Simulation summary

PBE run on L12 Pd3Au, -1% isotropic strain within the (110) plane finished: volume per atom = 15.8 Å³/atom
MACE-MPA-0 (machine-learned potential) run on indium tantalate [P-4m2] finished: volume per atom = 11.6 Å³/atom [lab value: InTaO4 (P2/c): volume 11.98 Å³/atom (diffraction)]
PET-MAD-S 1.6 (machine-learned potential) run on ordered Sc0.25In0.75N [Cm] finished: volume per atom = 15.3 Å³/atom
LDA run on zinc sulphide [P6_3/mmc], starting from the NiAs-type structure finished: volume per atom = 15.8 Å³/atom [lab value: ZnS (P63mc): volume 19.81 Å³/atom (diffraction)]
PBE run on SiPb [I-4m2] finished: volume per atom = 24.7 Å³/atom
PBE run on In2GaAsSb2 [P3m1], at 4.5 GPa finished: volume per atom = 29.4 Å³/atom
GFN1-xTB (tight binding) run on HfSi3C4 [P3m1], at 15 GPa finished: volume per atom = 11.7 Å³/atom
SevenNet-l3i5 (machine-learned potential) run on Zn4ZrP2As2 [P4/mmm], +2% biaxial strain in the (001) plane finished: volume per atom = 20.6 Å³/atom